Calculated properties

Hf3TaAs in Pm-3m; DFT (r2SCAN); calculated energy gap 0.00 eV
ScZrSnN in P-6m2, using the ScTiSnN cell parameters; HISS; calculated energy gap 0.00 eV
KMgCuSe2 in P2/c; DFT (PBEsol); calculated energy gap 2.07 eV
chalcopyrite ZnSnN2, ε_biax = -1% in the (001) plane; M06-SX; calculated energy gap 1.60 eV
GeSi7 in P-4m2, +4.5% (001) biaxial strain, out-of-plane dimension fixed; hybrid DFT (HSE06); calculated energy gap 0.77 eV
V6ZnSb in Pm-3; hybrid DFT (HSE06); calculated energy gap 0.00 eV
V2RhSi2 in P4/mbm; HISS; calculated energy gap 0.00 eV
NbCu2 in P6/mmm, external pressure of 12 GPa; hybrid DFT (HSE06); calculated energy gap 0.00 eV
Ba3HfSnPbO9 in P3m1, on the lattice of Ba3HfTiSnO9; BLYP; calculated energy gap 1.20 eV
Sc4GeO8 in C2/m; DD-r2SCANH; calculated energy gap 6.29 eV
LiVTe2 in P63/mmc, on the lattice of LiNbTe2; LAK; calculated energy gap 0.15 eV
Y2S2Se in Immm, using the Sc2S2Se cell parameters; HSEsol; calculated energy gap 1.84 eV
VO2 in Pnnm, using the MnO2 cell parameters; OFR2; calculated energy gap 0.00 eV; vs experiment: unstrained VO2 (monoclinic M1, P21/c): band gap = 0.7 eV (approximate, insulating phase below 68 C)
Sc6Sn2C in Fm-3m, using the Sc6Sn2O cell parameters; LAK; calculated energy gap 0.00 eV
RbZnP in P6_3/mmc; DFT (r2SCAN); calculated energy gap 1.10 eV
Sn3S2Se in P4/mmm; DFT (PBEsol); calculated energy gap 0.00 eV
KRbSrZn2Se4 in Cm; optB88-vdW; calculated energy gap 1.48 eV
K2InF5 in P4/mmm; r2SCANh; calculated energy gap 6.60 eV
CsRbScInO4 in P2/m; hybrid DFT (HSE06); calculated energy gap 4.27 eV
Mg2OS in Pmmn, +1.6% (001) biaxial strain, out-of-plane dimension fixed; AK13; calculated energy gap 4.98 eV
BaMgTe2 in R-3m; DFT (PBEsol); calculated energy gap 1.22 eV
CaLa2TiO6 in R-3; LC-ωPBE; calculated energy gap 10.46 eV
gamma-CuBr in F-43m; DFT (PBEsol); calculated energy gap 0.44 eV; vs experiment: band gap = 3.07 eV (1.6 K)
Cr2FeAl in Pmmm; optB88-vdW (remark: doubtful); calculated energy gap 0.00 eV